With PBEsol, we obtain for orthorhombic O2V [Imma] (spins alternating (010) planes) a cell volume per atom of 15.5 A^3/atom. Measurements on O2V (P21/c) find a volume of 9.79 Å³/atom (diffraction). With SevenNet-l3i5 (machine-learned potential), we obtain for tetragonal Hf2O8TiZr [P-4m2] a cell volume per atom of 11.1 A^3/atom.